Calculated properties

Mn2Cr5SbO12 [P-1]; r2SCAN+U; magnetization M 0.00 μ_B/atom
BaScO3 [Pm-3m]; DFT (r2SCAN); formation enthalpy -3.05 eV/atom
Mn4Ir5Pd3 [P4mm]; DFT (r2SCAN); mean atomic volume 14.3 Å³/atom
Cu2TeI [R3m]; rev-vdW-DF2; magnetization M 0.00 μ_B/atom
TiO(NO3)2 [Fdd2]; r2SCAN+U+rVV10; mean atomic volume 11.1 Å³/atom
Cs3Ti8O16 [C2/m]; DFT (r2SCAN) (remark: the magnetic order is undecided); largest atom-resolved magnetic moment 0.32 μ_B; saturation magnetic polarisation J_s 0.09 T; abs((N_↑ − N_↓)/(N_↑ + N_↓)) at E_F 100 %; ferromagnetic stabilization energy relative to the lowest competing magnetic order 0.0 meV per magnetic atom
niobium tetratelluride (NbTe4) [P4/mcc]; r2SCAN+rVV10; mean atomic volume 29.4 Å³/atom [experiment: volume 28.88 Å³/atom (diffraction)]
Cs2NaTaSe4(011) slab [Fddd]; r2SCAN+rVV10; E_surf 0.17 J/m2
InGa3N4 [I-42m]; DFT (r2SCAN); crystallographic density D_x 6.38 g cm⁻³; decomposition energy (negative if stable) 37 meV per atom; E_coh 4.21 eV/atom
magnesium phosphate (Mg3(PO4)2) [P21/c], (10-1) surface plane; DFT (r2SCAN); E_surf 0.82 J/m2
W3B2C2 [P-6m2]; DFT (r2SCAN); modulus of rigidity (G) 247 GPa; Young's modulus 609 GPa
Li20Al4H7F25 [R3]; DFT (r2SCAN); crystallographic density D_x 2.30 g cm⁻³; decomposition energy (negative if stable) 23 meV per atom; E_coh 4.23 eV/atom